tetragonal Fe₇Ga (space group I4/mmm, #139) | MACE-MPA-0 (machine-learned potential) | bulk modulus K 182 GPa
Li2CuTaSe2S2 (space group Fmm2) | PET-MAD-S 1.6 (machine-learned potential) | bulk modulus K 41 GPa
orthorhombic Mo₃NP (space group Cmcm, #63) | MACE-MPA-0 (machine-learned potential) (remark: doubtful: the cell is unstable against strain in DFT) | bulk modulus K 260 GPa
monoclinic ordered HgS₀.₆Se₀.₄ (space group Cm, #8) | SevenNet-0 (machine-learned potential) | bulk modulus K 45 GPa
cubic CoSi (space group P2₁3, #198), in the VSi lattice | GGA-PBEsol | bulk modulus K 25 GPa [measured: unstrained CoSi (P213): bulk modulus 207 GPa]
Sc3Au2Zn2Sn2 (space group Cm) | r²SCAN | bulk modulus K 92 GPa
In4PSb3 (space group I-42m) | GGA-PBEsol | bulk modulus K 48 GPa
rhombohedral FrCrSe₂ (space group R3̄m, #166) | GGA-PBEsol | bulk modulus K 48 GPa
orthorhombic K₂LiAgBr₂Cl₂ (space group Pmm2, #25) | PET-OMat-S (machine-learned potential) | bulk modulus K 18 GPa
monoclinic TiNbO₄ (space group C2/m, #12) | SevenNet-0 (machine-learned potential) | bulk modulus K 155 GPa
orthorhombic YPd (space group Cmcm, #63) | PET-MAD-S 1.6 (machine-learned potential) | bulk modulus K 76 GPa
Ca3In4O9 (space group R32) | SevenNet-l3i5 (machine-learned potential) | bulk modulus K 122 GPa